DFT results

Formula & Symmetry & Case & observed & Method & Remark & Volume [Å³ per atom] \\
\hline
S6 Se1 Sn4 Te1 & P3m1, no. 156 & - & - & r²SCAN+rVV10 & - & 25 \\
Hg1 O9 Sb2 Sr3 & P-3m1, no. 164 & - & - & DFT-HSE06 & - & 14 \\
C7H6Cl4N2O2 & Cc, no. 9 & - & volume 13.28 Å³/atom (295 K, diffraction) & PET-OMat-S+D3(BJ) (machine-learned potential) & - & 13 \\
F & I4/m, no. 87 & - & - & HSE06+D3 & doubtful: two programs disagree under rev-vdW-DF2 & 18 \\
ordered Zr0.5Ti0.5Te2 & P2/m, no. 10 & uniaxial strain ε = -2% along [001] & - & rev-vdW-DF2 & - & 28 \\
H3S2 & P1 & - & - & r²SCAN+D3(BJ) & - & 14 \\
Cd1 Se3 Te1 Zn3 & R3m, no. 160 & - & - & DFT-r2SCAN & - & 26 \\
Cu7 Ni1 & I4/mmm, no. 139 & - & - & MACE-MPA-0 (machine-learned potential) & - & 12 \\
Hf3 N2 & R-3c, no. 167 & - & - & DFT-r2SCAN & - & 14 \\
N5 Ti1 V2 Zr2 & R3m, no. 160 & uniaxial strain ε = +1.5% along [0001] & - & DFT-r2SCAN & - & 10 \\
MnZnCu2Te4 & P-42m & - & - & PET-OMat-S (machine-learned potential) & not the ground state & 27 \\
Al2 As1 In3 Sb4 & Imm2, no. 44 & - & - & SevenNet-0 (machine-learned potential) & - & 32 \\
Ag1 Al4 Ir1 Ni1 Pt1 & Pmmm, no. 47 & - & - & HSE12s & - & 14 \\
Ag8 Ge3 S12 Si1 & P1, no. 1 & - & - & DFT-r2SCAN & - & 22 \\
Co1 Hg4 Y5 & P4/mmm, no. 123 & - & - & DFT-PBEsol & - & 23 \\
HfRuNi4 & F-43m & - & - & PET-OMat-S (machine-learned potential) & - & 13 \\
CoPd3In2 & Cm & - & - & DFT-PBEsol & - & 16 \\
Li2MgSnTe4 & I-4 & - & - & DFT-PBEsol & - & 32 \\
Al1 Fe1 Se4 Sr1 & P4/nbm, no. 125 & at p = 3 GPa & - & rSCAN & - & 25 \\
Ga2 Ge2 Te5 & P-3m1, no. 164 & - & - & DFT (LDA) & - & 25 \\
B2 In1 & P6/mmm, no. 191 & - & - & SCAN & - & 11 \\
Co1 Cu2 In3 & P-3m1, no. 164 & - & - & DFT-r2SCAN & - & 16 \\
Ag1 F2 H1 & R-3m, no. 166 & - & - & DFT-PBEsol & - & 14 \\
Sn2 Y1 & Cmcm, no. 63 & biaxially strained by +1.2% in the (001) plane & - & DFT-PBEsol & - & 26 \\
Al1 Ga2 O6 Sc1 & C2/m, no. 12 & - & - & WC & - & 10 \\
Al4 Ba1 Pb1 Se4 Te4 & C222, no. 21 & - & - & DFT-HSE06 & - & 31 \\
Hf1 Mo2 O10 Ti1 & P-1, no. 2 & uniaxial strain ε = +1.6% along [001] & - & DFT-r2SCAN & - & 15 \\
Pt3 Ru1 Si4 Zr2 & P-4m2, no. 115 & at p = 10 GPa & - & DFT-r2SCAN & - & 15 \\
anatase-type SnO2 & I41/amd & - & SnO2 (P42/mnm): volume 11.91 Å³/atom (diffraction) & SG4 & - & 14 \\
I2 Zn1 & R-3m, no. 166 & - & - & r²SCAN+D3(BJ) & - & 32 \\
YSc2BN4 & Pmmm & - & - & DFT-PBEsol & - & 11 \\
Cd1 Li2 Si1 & F-43m, no. 216 & - & - & WC & - & 16 \\